Calculated properties

r2SCAN+D4 gives MoTeO6 [R-3] an average volume per atom of 11.9 A^3/atom.

r2SCAN gives the Th-Mg compound ThMg [Pm-3m] an average volume per atom of 28.5 A^3/atom.

r2SCAN predicts that the lutetium cobalt gallium hydride Lu2Co2Ga10H [I4mm] (spin-paired calculation) has an average volume per atom of 15.5 A^3/atom.

PBE gives the cesium nickel gallium selenide CsNi4Ga2Se2 [P4/mmm] (spin-paired calculation) an average volume per atom of 18.5 A^3/atom.

r2SCAN+rVV10 gives Ba2PCl [Fd-3m] an average volume per atom of 34.9 A^3/atom. In the lab, Ba2PCl (R-3m) shows a volume of 35.15 Å³/atom (diffraction).

r2SCAN predicts that the lanthanum beryllium titanium oxide La2BeTiO6 [R-3] has an average volume per atom of 11.0 A^3/atom.

r2SCAN predicts that the cobalt copper germanide CoCuGe [P4/nmm] has an average volume per atom of 12.8 A^3/atom.

r2SCAN gives the yttrium cobalt iodide Y2Co2I [Cmmm] an average volume per atom of 23.3 A^3/atom.

LDA predicts that the Pd-In-Al compound Pd2InAl [P21] has an average volume per atom of 15.5 A^3/atom.

r2SCAN predicts that ReSiB2P3 [P63mc] has an average volume per atom of 13.5 A^3/atom.

r2SCAN gives BaIr2B2H [I4mm] an average volume per atom of 14.7 A^3/atom.

r2SCAN predicts that NdPO4 [I41/amd] has an average volume per atom of 13.1 A^3/atom. Experimentally, NdPO4 (P21/c) has a volume of 12.14 Å³/atom (diffraction).

PBE predicts that NbS2 [P63/mmc] has an average volume per atom of 21.9 A^3/atom.

r2SCAN predicts that hexagonal nickel(II) selenide has an average volume per atom of 16.1 A^3/atom. In experiments on it, the volume is 15.51 Å³/atom (diffraction).

r2SCAN gives the Sc-Os-Ir compound Sc2OsIr [Fm-3m] an average volume per atom of 16.4 A^3/atom.

r2SCAN gives the radium rhodium germanide RaRh4Ge3 [P4/mmm] an average volume per atom of 19.6 A^3/atom.